r²SCAN run on monoclinic Sr2Al3GaS4Se4 (space group Pm) finished: static relative permittivity = 8.7
r2SCAN+D3(BJ)-ATM run on tetragonal VAgSi2 (space group P4/mmm) finished: electronic DOS in a window of about ±0.2 eV centered on the Fermi energy = 0.446 states/eV per atom, direction-averaged ωp = 3.569 eV, free-carrier plasma energy in the ab plane = 3.916 eV, Drude plasma frequency for light polarized along c = 2.748 eV, product of resistivity and electron mean free path, averaged over directions = 18.30 10⁻¹⁶ Ω m², basal-plane ρλ = 14.91 10⁻¹⁶ Ω m²
HSE run on rhombohedral Na3TeO3F3 (space group R3), at 6 GPa finished: lowest optical phonon frequency at Γ (imaginary shown as negative) = 140.6 cm-1
PET-OMat-S (machine-learned potential) run on tetragonal ordered Ba0.8Ca0.2Te (space group I4/mmm), (110) in-plane biaxial strain of +0.8% finished: lowest optical phonon frequency at Γ (imaginary shown as negative) = 22.28 cm-1
HSE run on monoclinic ordered Cs0.4Li0.6I (space group C2/m), at 2 GPa finished: calculated electronic band gap = 5.03 eV
PET-OMat-S (machine-learned potential) run on RbSr2TaO5 (space group Immm) finished: atomic volume = 16.5 Å³ per atom
GGA-PBEsol run on tetragonal KAg2PO4 (space group I-42m) finished: lowest optical phonon frequency at Γ (imaginary shown as negative) = -38.87 cm-1, ⟨ε∞⟩ = 3.761, n_avg (long-wavelength limit, mean over directions) = 1.939
HSEsol run on orthorhombic RaAu2Cl6 (space group Immm) finished: atomic volume = 27.6 Å³ per atom
GGA-PBEsol run on La3AgO6 (space group P2/m) finished: bulk modulus K = 121 GPa
BLYP run on cubic Sr3MgO (space group Pm-3m) finished: electronic DOS in a window of about ±0.2 eV centered on the Fermi energy = 0.771 states/eV per atom
PET-OMat-S (machine-learned potential) run on trigonal Mg3AgCu2 (space group P-3m1) finished: bulk modulus K = 66 GPa
r²SCAN run on ZnInGaHfN4 (space group Pm) finished: atomic volume = 13.5 Å³ per atom
HSE run on cubic Sc2IrCu (space group Fm-3m), (110) in-plane biaxial strain of +1.6% finished: electronic DOS in a window of about ±0.2 eV centered on the Fermi energy = 0.447 states/eV per atom, Fermi velocity averaged over the Fermi surface = 5.677 10⁵ m/s, strain energy Es = 5.178 meV/atom, direction-averaged in-plane stress σip (positive for tension) = 2.904 GPa
B3LYP run on cubic NaYRuH6 (space group F-43m), (111) biaxial strain, ε∥ = -2.4%, ε⊥ = 0 finished: calculated smallest direct gap = 4.478 eV
r2SCAN+D3(BJ)-ATM run on tetragonal TiNb2 (space group I4/mmm) finished: electronic DOS in a window of about ±0.4 eV centered on the Fermi energy = 1.521 states/eV per atom
GGA-PBEsol run on hexagonal KAgF2 (space group P63/mmc) finished: hole conductivity effective mass (directional harmonic mean) = 5.352 m_0, isotropic shear modulus μ (Hill approximation) = 5.18 GPa, polycrystalline Young's modulus (Hill) = 15.04 GPa, elastic constant C11 = 64.13 GPa, elastic constant C12 = 43.79 GPa
PBEsol+D3(BJ) run on SrZn2P2 (space group P-3m1) finished: calculated smallest direct gap = 0.895 eV [experiment: smallest direct gap = 1.89 eV (powder, diffuse reflectance)]
r²SCAN run on orthorhombic BaO3 (space group Aea2), at 5 GPa finished: calculated electronic band gap = 3.30 eV
HISS+SOC run on monoclinic Pb3CdSn2S6 (space group C2/m) finished: calculated smallest direct gap = 0.605 eV
DFT-LDA run on ScZrRuCo (space group F-43m) finished: electronic DOS in a window of about ±0.2 eV centered on the Fermi energy = 0.498 states/eV per atom, Fermi velocity averaged over the Fermi surface = 3.626 10⁵ m/s, isotropic shear modulus μ (Hill approximation) = 68.83 GPa, polycrystalline Young's modulus (Hill) = 182.8 GPa, elastic constant C11 = 283.7 GPa, elastic constant C12 = 123.2 GPa
SevenNet-0 (machine-learned potential) run on hexagonal zirconium(II) oxide (space group P-62m) finished: atomic volume = 12.7 Å³ per atom [experiment: ZrO (Fm-3m): volume = 12.33 Å³/atom (diffraction)]
HSEsol run on orthorhombic GaAl2P2Sb (space group Imm2), keeping the GaAl2P2As lattice finished: calculated electronic band gap = 1.34 eV
r²SCAN run on rhombohedral ordered W0.2Mo0.8 (space group R-3m) finished: electronic DOS in a window of about ±0.2 eV centered on the Fermi energy = 0.509 states/eV per atom
PET-OMat-S (machine-learned potential) run on rhombohedral ScLiSTe (space group R-3m) finished: bulk modulus K = 47 GPa
EV93 run on monoclinic Li2InAlSe2S2 (space group C2) finished: calculated electronic band gap = 3.15 eV
rMGGAC run on tetragonal cadmium silicon diphosphide (CdSiP2) (space group I-42d), (001) in-plane biaxial strain of -1% finished: calculated smallest direct gap = 2.023 eV [experiment: unstrained CdSiP2 (chalcopyrite, I-42d): smallest direct gap = 2.65 eV (293 K, thermoreflectance)]
r2SCAN+SOC run on orthorhombic W2IrNi (space group Pmm2) finished: atomic volume = 14.1 Å³ per atom
PBEsol+DMFT run on MnP-type nickel monogermanide finished: max. long-lived d moment (PM state) = 0.039 μ_B, largest unscreened (instantaneous) d-shell local moment = 0.985 μ_B, quasiparticle mass renormalisation = 1.157
PBEsol+SOC run on trigonal VSnS2Se2 (space group P-3m1) finished: electronic DOS in a window of about ±0.2 eV centered on the Fermi energy = 0.278 states/eV per atom, largest local magnetic moment (spin contribution) = 1.158 μ_B, largest orbital moment magnitude on any atom = 0.011 μ_B
GGA-PBEsol run on tetragonal PtCo2Al (space group I-4m2) finished: ΔHf = -0.39 eV per atom
r2SCAN+SOC run on tetragonal ordered Ir3Si0.5Ge0.5 (space group I-42m), ε_[001] = +2.25%, uniaxial finished: electronic DOS in a window of about ±0.2 eV centered on the Fermi energy = 0.535 states/eV per atom, strain energy Es = 7.797 meV/atom, σ (uniaxial, tension positive) = 7.881 GPa
GGA-PBEsol run on tetragonal ordered MgSe0.4Te0.6 (space group I-4m2), ε_[001] = +1.6%, uniaxial (remark: without LO-TO splitting) finished: top zone-centre optical mode = 299 cm-1